{"compound": "ordered GaTe0.5Se0.5", "space_group": "P-3m1, trigonal", "system": "at a pressure of 4 GPa", "method": "HSE06+D3", "computed band gap [eV]": 0.9, "lab value": "GaTe0.5Se0.5 (alloy, monoclinic, C2/m): band gap = 1.8 eV (nanostructure, photoluminescence)"}
{"compound": "YbAsO4", "space_group": "I41/amd", "system": "-1.5% uniaxial strain along [001]", "method": "HSE12", "remark": "4f levels left out", "computed smallest direct gap [eV]": 6.654}
{"compound": "CsYCdCl6", "space_group": "P312, trigonal", "system": "at the lattice parameters of CsScCdCl6", "method": "PBEsol", "electron effective mass [m_e]": 0.72}
{"compound": "Cs2HfBr5I", "space_group": "I4mm, tetragonal", "system": "biaxially strained by -2% in the (110) plane", "method": "HLE17", "remark": "doubtful", "electron effective mass [m_e]": 2.56}
{"compound": "Ag2MgSnS4", "space_group": "I-42m, tetragonal", "method": "LDA", "electron effective mass [m_e]": 0.11}
{"compound": "ordered Mg0.25Hg0.5Zn0.25Te", "space_group": "P-4m2, tetragonal", "system": "uniaxial [001] strain of +0.5%", "method": "OFR2", "computed band gap [eV]": 0.5}
{"compound": "Li2BeSnSe4", "space_group": "I-4, tetragonal", "system": "at a pressure of 1.5 GPa", "method": "HSE06", "change in volume [%]": -3.483}
{"compound": "Ti4C3Pb", "space_group": "R-3m, rhombohedral", "method": "AM05", "density of states within about 0.2 eV of the Fermi level [states/eV per atom]": 0.473}
{"compound": "Sc2Au2Cd3", "space_group": "C2/m, monoclinic", "method": "PBEsol", "remark": "doubtful: it relaxed to a cell whose proportions differ from the given one's by over 8%", "formation energy [eV/atom]": -0.5}
{"compound": "LiN3", "space_group": "R-3m", "method": "MACE-MPA-0 (machine-learned potential)", "lowest optical phonon at the zone centre (negative if imaginary) [cm⁻¹]": 142.8}
{"compound": "Mg4ZnSSe4", "space_group": "P1", "system": "-3% uniaxial strain along [001]", "method": "HSE06", "volume [Å³/atom]": 25}
{"compound": "ordered InTeCl0.5Br0.5", "space_group": "Cm, monoclinic", "method": "r2SCAN+D3(BJ)", "hole mass (harmonic mean over directions) [m_e]": 1.272}
{"compound": "Ta3Zr2Fe2", "space_group": "C2/m, monoclinic", "system": "biaxially strained by -2.4% in the (001) plane", "method": "PBEsol", "computed band gap [eV]": 0.0}
{"compound": "TiCu5Au4", "space_group": "C2/m, monoclinic", "method": "AM05", "computed band gap [eV]": 0.0}
{"compound": "ZrNi4Sb", "space_group": "F-43m, cubic", "system": "biaxially strained by +1.2% in the (001) plane", "method": "HSE03", "magnetic moment [μB/atom]": 0.2}
{"compound": "MgIrRuMnC", "space_group": "Pmmm, orthorhombic", "method": "OFR2", "remark": "not the ground state", "formation energy [eV/atom]": -0.1}
{"compound": "Sc2NiAl3", "space_group": "R-3m, rhombohedral", "method": "TM", "formation energy [eV/atom]": -0.6}
{"compound": "ordered Al1.5Ga0.5Se3", "space_group": "Cm, monoclinic", "system": "biaxially strained by -1.5% in the (001) plane", "method": "MGGAC", "hole mass (harmonic mean over directions) [m_e]": 0.598}
{"compound": "Mn2FeCoNi2", "space_group": "P3m1, trigonal", "system": "under +3% shear between [11-20] and [1-100]", "method": "PBEsol", "density of states within about 0.2 eV of the Fermi level [states/eV per atom]": 1.450, "spin polarisation near the Fermi level [%]": -23.34, "largest spin moment on one atom [μB]": 3.089, "energy relative to the unstrained cell [meV/atom]": 2.599, "shear stress [GPa]": 2.472}
{"compound": "KNaZn3O4", "space_group": "Cm", "system": "+0.75% biaxial strain in the (001) plane", "method": "PBEsol", "computed band gap [eV]": 1.1}
{"compound": "Mo2S3Te", "system": "sheet", "method": "r2SCAN", "remark": "doubtful", "ionization potential [eV]": 6.1}
{"compound": "Rb2LiAsF6", "space_group": "Fm-3m", "system": "-1.2% uniaxial strain along [001]", "method": "r2SCAN", "volume [Å³/atom]": 15}
{"compound": "HfFeSi", "space_group": "P4/nmm, tetragonal", "method": "MACE-MPA-0 (machine-learned potential)", "lowest optical phonon at the zone centre (negative if imaginary) [cm⁻¹]": 93.20}
{"compound": "C4H8I4Sn", "space_group": "P-42_1c, tetragonal", "method": "HSE06+D3", "lattice constant a [Å]": 9.501, "lattice constant c [Å]": 7.392, "density [g/cm³]": 3.397, "mean distance to the nearest neighbour [Å]": 1.396, "shortest distance from H to its first shell of neighbours [Å]": 1.087, "longest distance from H to its first shell of neighbours [Å]": 1.088, "lab value": "a = 9.402, c = 7.405 Å (298 K, diffraction)"}